Computed values

Within r²SCAN, cristobalite-type BPO₄ in I4̄ is found to have an atomic volume of 10.5 Å³ per atom. In experiments on it, the volume is 10.38 Å³/atom (diffraction). NbWS₂Se₂ in P6̄m2 (P = 1.5 GPa) was studied in PBE+D3(BJ), where its unit cell dimension a equals 3.256 Å, its c-axis length equals 12.19 Å, its calculated density equals 7.402 g cm⁻³, its nearest-neighbor distance averaged over all atoms equals 2.493 Å, its shortest S–neighbor distance in the first coordination shell equals 2.428 Å and its maximum first-shell S–neighbour separation r_max equals 2.428 Å. Within GGA-PBEsol, LaFeO₃ in Pm3̄m is found to have a unit cell dimension a of 3.804 Å, a calculated density of 7.321 g cm⁻³ and a nearest-neighbor distance averaged over all atoms of 2.060 Å. In experiments on LaFeO3 (perovskite, Pnma), the density is 6.631 g/cm³ (from unit-cell volume). Hf₃NbN₄ in P2/m was studied in GGA-PBE, where its electronic DOS in a window of about ±0.4 eV centered on the Fermi energy equals 0.347 states/eV per atom and its energy difference ΔE with respect to the C2/m arrangement having 42% dissimilar-atom pairs equals 12.41 meV/atom. Within GGA-PBE, Ba₂NbZrO₆ in P4/mmm (sheared by +4.5% between the [110] and [001] axes) is found to have a nearest-neighbor distance averaged over all atoms of 2.238 Å, a shortest O–neighbor distance in the first coordination shell of 2.044 Å and a maximum first-shell O–neighbour separation r_max of 2.147 Å. MoP in P6₃/mmc was studied in LDA, where its electronic DOS in a window of about ±0.2 eV centered on the Fermi energy equals 0.452 states/eV per atom. Within GGA-PBEsol, D0a NbNi₃ is found to have an atomic volume of 11.9 Å³ per atom. Experimentally, it has a volume of 12.44 Å³/atom (diffraction). Within GGA-PBEsol, BaSr₂Ti₃O₉ in P3̄m1 is found to have an atomic volume of 12.1 Å³ per atom. An ultrathin sheet of HfZrSb₂ICl was studied in r²SCAN, where its work function φ equals 4.65 eV. Within GGA-PBEsol, La₃TiAl₂O₉ in P4/mmm is found to have a magnetic moment per atom of 0.05 μB/atom. Within GGA-PBE, LaYTi2O6 in P4/mmm is found to have an electronic DOS in a window of about ±0.2 eV centered on the Fermi energy of 0.426 states/eV per atom. Within PET-OMat-S (machine-learned potential), Hf₂Zr₃N₅ in C2/m (+1.2% biaxial strain parallel to (010)) is found to have a ΔE vs. the undeformed cell of 4.457 meV/atom and a mean in-plane stress (negative in compression) of 5.011 GPa. LaYGa₂O₆ in P4/mmm (P = 6 GPa) was studied in LDA (remark: doubtful), where its directional harmonic mean hole mass ⟨1/m_h*⟩⁻¹ equals 0.655 m_0. A-type Lu₂O₃ in P3̄m1 (+1.5% biaxial (0001) strain at constant perpendicular cell length) was studied in GGA-PBEsol, where its lowest zone-center optical phonon frequency (negative if imaginary) equals 98.13 cm-1. RhCu in Pmma (-1.2% uniaxial strain along [010]) was studied in GGA-PBE, where its maximum first-shell Cu–neighbour separation r_max equals 2.691 Å. Within LAK, α-MoSi₂ (P = 12 GPa) is found to have an atomic volume of 12.9 Å³ per atom. As measured, MoSi2 (I4/mmm) at ambient pressure has a volume of 13.42 Å³/atom (diffraction). Within GGA-PBEsol, Rb₄PtPd in R3̄m is found to have an atomic volume of 40.3 Å³ per atom. Within PET-OMAD-S (machine-learned potential), Zr3Ti2Si3 in P63/mcm is found to have an atomic volume of 17.1 Å³ per atom. Within GGA-PBEsol, K₃GaF₆ in Fm3̄m is found to have a m_e* of 0.56 m_0. Sb in P4/mmm was studied in PW91, where its electronic DOS in a window of about ±0.4 eV centered on the Fermi energy equals 0.534 states/eV per atom. ScIn2GaO6 in R3 was studied in GGA-PBE (remark: without LO-TO splitting), where its highest optical phonon frequency at Γ equals 597 cm-1. Within MACE-MPA-0 (machine-learned potential), BaFeCoAs2 in I-4m2 (+2.4% biaxial strain in the (100) plane) is found to have a ΔE vs. the undeformed cell of 10.10 meV/atom and a mean in-plane stress (negative in compression) of 3.438 GPa. PbGe3 in P3m1 (on the lattice of SnGe3) was studied in LDA, where its electronic DOS in a window of about ±0.2 eV centered on the Fermi energy equals 0.118 states/eV per atom. Within GGA-PBEsol, rhombohedral CsGeCl₃ (using the CsGeBr₃ cell parameters) (remark: doubtful) is found to have a ν (Hill average) of 0.126. Within GGA-PBE, Pb₂BiNbO₆ in Amm2 is found to have a lowest zone-center optical phonon frequency (negative if imaginary) of 42.97 cm-1. Cd₃PSb in P3m1 (P = 2 GPa) was studied in GGA-PBEsol, where its atomic volume equals 22.9 Å³ per atom. SnSi₇C₈ in P3m1 (-2.4% biaxial strain parallel to (0001)) was studied in GGA-PBE, where its theoretical min. direct gap equals 1.934 eV. SrCaAsBr in Pmm2 (using the SrCaAsI cell parameters) was studied in AM05, where its theoretical min. direct gap equals 0.958 eV. Within PBEsol+D3(BJ), Cu2InGaO4 in P2/m (-1% uniaxial strain along [100]) is found to have a m_e* of 0.49 m_0. Within mBJ, AlB₂N₂P in Cm is found to have a directional harmonic mean hole mass ⟨1/m_h*⟩⁻¹ of 1.348 m_0. Hf₂InC MAX phase in P6₃/mmc was studied in GGA-PBE, where its E_form equals -0.75 eV per atom. wurtzite InP was studied in PBEsol+D3(BJ), where its theoretical min. direct gap equals 0.874 eV. As measured, InP (P63mc) has a band gap of 1.42 eV (nanostructure, 300 K, photoluminescence).